First-principles data

At the vdW-DF level, K2Mg2SbBi (P4mm) shows a formation energy of -0.6 eV/atom.
In the lab, SrNiF6 (R-3m) shows a volume of 12.02 Å³/atom (diffraction). According to PBEsol, SrNiF6 (R-3m) has a volume of 12 Å³/atom.
At the r²SCAN level, TiAg5 (P4/mmm) (remark: doubtful: a missing or small moment may come from starting with too little spin, or none) shows a density of states within about 0.2 eV of the Fermi level of 0.673 states/eV per atom, a Drude plasma energy (mean over directions) of 5.321 eV, a Drude plasma energy (in the basal plane) of 5.666 eV, a Drude plasma energy (along c) of 4.553 eV, a resistivity times mean free path, ρλ (mean over directions) of 10.24 10⁻¹⁶ Ω m² and a resistivity times mean free path, ρλ (in the basal plane) of 8.917 10⁻¹⁶ Ω m².
According to PET-OMat-S (machine-learned potential), Hf2GaN (P63/mmc) (+1% uniaxial strain along [1-100]) has a volume of 16 Å³/atom.
At the r²SCAN level, ordered Zr0.5Ti0.5W2Mo3 (C2/m) (on the lattice of ZrTiV4Mo6) shows a density of states within about 0.4 eV of the Fermi level of 0.567 states/eV per atom.
At the r2SCAN+SOC level, Nb5Hf (C2/m) (-1.5% uniaxial strain along [100]) shows a density of states within about 0.2 eV of the Fermi level of 1.384 states/eV per atom.
According to r²SCAN, Ni2CuAl3 (Cmmm) (at 20 GPa) has a longest distance from Al to its first shell of neighbours of 2.818 Å and a change in volume of -9.403 %.
According to r²SCAN, BaSrZnTeO6 (F-43m) (remark: without LO-TO splitting) has a highest zone-center phonon of 732 cm-1.
According to HSE06, BaMgAg2V2O8 (P-3) has a formation energy of -2.2 eV/atom.
When unstrained ZnGeP2 (I-42d) is measured, the band gap is 2.0 eV (single crystal, absorption edge and electroreflectance). At the v2-sregTM level, chalcopyrite ZnGeP2 (I-42d) (+2.4% biaxial strain in the (001) plane) shows a calculated band gap of 1.1 eV.
According to r2SCAN+D3(BJ)-ATM, RbCa2TaO5 (Immm) has a volume of 15 Å³/atom.
At the PBEsol level, ordered Zn0.2Hg0.8S0.2Te0.8 (Imm2) (remark: without LO-TO splitting) shows a highest zone-center phonon of 221 cm-1.